Crystal  Space group  Case  Theory  Remark  Result  experimental value
Au2HgSiS3Se  Cm  -  HSE06  -  energy of formation -0.27 eV/atom  -
MoCo5RhGa  #47  -  SevenNet-l3i5 (machine-learned potential)  -  bulk modulus 188 GPa  -
α-tin monosulfide  -  at 4.5 GPa  PBE0-1/3  -  theoretical band gap 1.79 eV  SnS (herzenbergite, Pnma) at ambient pressure: band gap 1.1 eV (indirect)
stannite Cu2CdGeTe4  -  at 1.5 GPa  PBEsol  -  lowest optical phonon at the zone centre (negative if imaginary) 37.60 cm⁻¹  -
SrCa2Te2Se  #12  -  r2SCAN  doubtful  mean electron mass 0.37 m_e  -
Ge2SnTeS3  #8  -  LDA  -  density of states within about 0.4 eV of the Fermi level 0.334 states/eV per atom  -
LiCuH  #123  -  PET-OMat-S (machine-learned potential)  doubtful: it relaxed to a cell whose proportions differ from the given one's by over 8%; without LO-TO splitting  top optical phonon 790 cm-1  -
RuNi2Cu  #187  +0.5% biaxial strain in the (11-20) plane  r²SCAN+rVV10  -  volume 11.6 Å³/atom  -
SnGeS3  R-3  -  r²SCAN+rVV10  doubtful: it relaxed to a cell whose proportions differ from the given one's by over 8%; without LO-TO splitting  top optical phonon 333 cm-1  SnGeS3 (P21/c): highest zone-centre phonon 432 cm⁻¹ (single crystal, 4.2 K, unpolarised Raman scattering)
AlB2P3  #156  +0.75% uniaxial strain along [0001]  PET-OMat-S (machine-learned potential)  -  energy relative to the unstrained cell 0.634 meV/atom; uniaxial stress, positive in tension 1.899 GPa  -
LiGaSSe  Cm  -  PBE0-1/3  -  theoretical band gap 2.85 eV  -
Ti3CN2  #71  -  PBEsol  -  energy of formation -1.63 eV/atom  -